Computed values

We ran r²SCAN+rVV10 on monoclinic CrOF₂ (C2/c) and found that its volume is 11 Å³ per atom.
We ran r²SCANh on orthorhombic CuBS₂ (Pmc2₁) and found that its volume is 14 Å³ per atom.
When orthorhombic V₂CrRuP₄ (Cmce) is calculated with r2SCAN, the volume is 14 Å³ per atom.
We ran r2SCAN on tetragonal Ba₃Mn₄Rh₂As₆ (I4/mmm) and found that its volume is 23 Å³ per atom.
We ran r²SCAN+U on monoclinic YFe₂O₄ (P2₁/m) and found that its volume is 13 Å³ per atom.
We ran r²SCAN+rVV10 on orthorhombic YAcS₃ (Pnma) and found that its volume is 25 Å³ per atom.
When Ag2InBSe4 (I-4) is calculated with r²SCANh, the volume is 23 Å³ per atom.
When rhombohedral NaVO₃ (R3c) is calculated with r2SCAN, the volume is 11 Å³ per atom. Measurements on NaVO3 (Cc) find a volume of 13.74 Å³/atom (diffraction).
When rhombohedral MoN (R3̄m) is calculated with r2SCAN, the volume is 10 Å³ per atom. Experiment gives MoN (P63mc) a volume of 10.01 Å³/atom (diffraction).
We ran r2SCAN on monoclinic Eu₂BN₂I (C2/m) and found that its volume is 24 Å³ per atom.
We ran PBE on orthorhombic ReB₂ (Pmmn) and found that its volume is 9 Å³ per atom. In the lab, ReB2 (P63/mmc) shows a volume of 9.08 Å³/atom (diffraction).
When SrCaCu4S4 (P21/m) is calculated with r²SCAN+rVV10, the volume is 17 Å³ per atom.